scandium aluminum nitride Sc3AlN4 (I4/mmm, No. 139), +0.5% (001) biaxial strain / HSE06 hybrid DFT / calculated band gap 1.4 eV
yttrium silver phosphide YAg3P (P4mm, No. 99) / r2SCAN+SOC / density of states within about 0.4 eV of the Fermi level 0.339 states/eV per atom
intermetallic TaNb3Sn2 (Amm2, No. 38) / DFT (PBEsol) / bulk modulus 169 GPa
CdHOBr (P63mc, No. 186) / vdW-DF2 / calculated smallest direct gap 1.183 eV
Cd2Mg3S2Te3 (R3m, No. 160), ε_biax = +2% in the (0001) plane, all other strains zero / HISS / calculated band gap 1.8 eV
vanadium selenide V2Se5 (P21/m, No. 11) / rVV10 (remark: without LO-TO splitting) / highest zone-center phonon frequency 371 cm-1
lithium silver iridium chloride Li2AgIrCl6 (P-3m1, No. 164) / DFT (PBEsol) / mean electron effective mass 1.18 m_e
Hg4S3Se (I4/mmm, No. 139) / DFT-LDA (remark: doubtful: it includes the strain energy of another functional's geometry) / formation energy -0.1 eV/atom
InAl3P3Bi (P3m1, No. 156) / HSEsol / lowest optical phonon at the zone centre (negative if imaginary) 39.66 cm⁻¹
InGaZnO4 (R3m), -4.5% uniaxial strain along [11-20] / r2SCAN+D3(BJ) (remark: without LO-TO splitting) / highest zone-center phonon frequency 658 cm-1
lithium niobium oxide Li3NbO4 (I4/mmm, No. 139) / DFT-LDA / volume 8 Å³/atom; vs observed: Li3NbO4 (C2/m): volume 9.39 Å³/atom (20 K, diffraction)
Cd3HgS2Se2 (R3m, No. 160), shear strain of +3.38% between the [0001] and [11-20] directions / r2SCAN+D3(BJ)-ATM / calculated band gap 0.5 eV